We ran DFT-r2SCAN on Mg5Se2Te3 (I-4m2) and found that its lowest optical phonon at the zone centre (negative if imaginary) is 42.47 cm⁻¹, its mean electronic relative permittivity is 4.738, its long-wavelength refractive index (mean over directions) is 2.177 and its birefringence (extraordinary less ordinary index) is 0.003.

We ran HSE06+BSE on antifluorite Na<sub>2</sub>O and found that its binding energy of the lowest direct exciton is 0.728 eV, its energy of the lowest bright exciton is 2.816 eV and its refractive index at 589 nm with excitons is 2.130.

We ran r²SCAN+D3(BJ)-ATM on NaBC (P6<sub>3</sub>/mmc, hexagonal) ((0001) in-plane biaxial strain of -3%) (remark: doubtful) and found that its static dielectric constant is 10.1.

We ran DFT-PBEsol on TiIrRhIn (I-4m2, tetragonal) and found that its volume is 15.3 Å³/atom.

When PbCd3Se2S2 (C2) is calculated with B3LYP, the calculated smallest direct gap is 3.052 eV.

We ran DFT-r2SCAN on LiI (P63/mmc) (remark: doubtful: two programs disagree under PBEsol) and found that its lowest optical phonon at the zone centre (negative if imaginary) is -114.2 cm⁻¹.

When Ta<sub>8</sub>Co<sub>3</sub>Si (P422, tetragonal) is calculated with DFT-r2SCAN, the density of states within about 0.4 eV of the Fermi level is 0.851 states/eV per atom, the highest zone-centre vibration of the computed cell is 406.5 cm⁻¹ and the energy of mixing from Ta2Si and Ta2Co in the I4/mcm structure is -10.19 meV/atom.

When InGa<sub>4</sub>As<sub>4</sub>Sb (Cm, monoclinic) is calculated with HSE12, the hole mass (harmonic mean over directions) is 0.124 m_e.

When CdGaSbS (R3m, rhombohedral) is calculated with DFT-HSE06, the volume is 27.3 Å³/atom.

We ran optB88-vdW on MgYScPt<sub>2</sub> (I-4m2, tetragonal) ((001) in-plane biaxial strain of +1.5%) and found that its calculated band gap is 0.00 eV.

We ran r²SCAN+D3(BJ)-ATM on CdZn<sub>2</sub>S<sub>3</sub> (Cc, monoclinic) (remark: doubtful: it includes the strain energy of another functional's geometry) and found that its formation energy is -0.96 eV/atom.

When InGa<sub>3</sub>P<sub>2</sub>As<sub>2</sub> (R3m, rhombohedral) is calculated with DFT-r2SCAN, the formation energy is -0.42 eV/atom.

We ran DFT-PBEsol on AgGaSe<sub>2</sub>O<sub>8</sub> (C2/m, monoclinic) (remark: without LO-TO splitting) and found that its highest zone-center phonon is 915 cm-1.

When K$_3$RbSe$_4$Zn$_2$ (Cm) is calculated with DFT-PBEsol, the volume is 29.4 Å³/atom.

When Cu<sub>4</sub>ZrTe<sub>4</sub> (I-42m, tetragonal) is calculated with DFT-r2SCAN, the hole mass (harmonic mean over directions) is 0.630 m_e.

When SnSi<sub>4</sub>O<sub>9</sub> (C2, monoclinic) is calculated with DFT-PBEsol, the transverse speed of sound in a polycrystal is 4.038 km/s and the elastic Debye temperature is 600.0 K.

When Sn<sub>5</sub>Si<sub>2</sub>C (P3m1, trigonal) (under 8 GPa) is calculated with PET-OMAD-S (machine-learned potential), the volume is 22.9 Å³/atom.

We ran DFT-r2SCAN on K<sub>2</sub>CdSnS<sub>4</sub> (I-42m, tetragonal) (under 4.5 GPa) and found that its lowest optical phonon at the zone centre (negative if imaginary) is 71.96 cm⁻¹, its mean electronic relative permittivity is 4.958, its long-wavelength refractive index (mean over directions) is 2.227 and its birefringence (extraordinary less ordinary index) is 0.272.

When Pb<sub>2</sub>Sn<sub>2</sub>S<sub>3</sub>Se (Cm, monoclinic) is calculated with DFT-r2SCAN, the calculated band gap is 0.33 eV.

When As<sub>2</sub>OSe<sub>2</sub> (C2/m, monoclinic) is calculated with HSE06+D3(BJ), the lowest optical phonon at the zone centre (negative if imaginary) is -212.2 cm⁻¹.

We ran DFT-HSE06 on LaZnSi (I-4m2, tetragonal) and found that its density of states within about 0.2 eV of the Fermi level is 0.486 states/eV per atom.

When LiCuInAlS<sub>4</sub> (I-4, tetragonal) is calculated with DFT-PBEsol, the volume is 20.0 Å³/atom.

We ran DFT-PBEsol on ordered Ta<sub>0.5</sub>Nb<sub>1.5</sub>Ni (Amm2, orthorhombic) and found that its volume is 15.1 Å³/atom.

When KGaGeSe2S2 (C2) is calculated with DFT-PBEsol, the electron effective mass is 0.39 m_e.

When LaCu2P2 (I4/mmm) is calculated with DFT-PBEsol, the bulk modulus is 111 GPa.

We ran DFT-PBEsol on kesterite Cu<sub>2</sub>ZnSnSe<sub>4</sub> (I-4, tetragonal) (-3% [001] uniaxial strain) and found that its volume is 22.5 Å³/atom. In the lab, unstrained Cu2ZnSnSe4 (I-42m) shows a volume of 22.93 Å³/atom (diffraction).

We ran DFT-PBEsol on Ti<sub>2</sub>VAu (P4/mmm, tetragonal) and found that its resistivity at 300 K is 26.2 μΩ cm.

We ran rev-vdW-DF2 on HfZr2 (P6/mmm) (remark: without LO-TO splitting) and found that its highest zone-center phonon is 168 cm-1.

When VNbWC<sub>3</sub> (I4mm, tetragonal) (+1.5% [100] uniaxial strain, lateral dimensions fixed) is calculated with DFT-HSE06, the calculated band gap is 0.00 eV.

When BaCa<sub>2</sub>La (P4/mmm, tetragonal) is calculated with PET-OMAD-S (machine-learned potential), the elastic constant C44 is 19.86 GPa, the Poisson's ratio (Hill average) is 0.170, the longitudinal speed of sound in a polycrystal is 3.179 km/s, the transverse speed of sound in a polycrystal is 2.006 km/s and the elastic Debye temperature is 187.8 K.

When MgScAu<sub>2</sub>Si<sub>2</sub> (P-6m2, hexagonal) is calculated with PET-OMAD-S (machine-learned potential), the formation energy is -0.64 eV/atom.

When MoV (Pm-3m, cubic) is calculated with vdW-DF2 (remark: without LO-TO splitting), the highest zone-center phonon is 271 cm-1.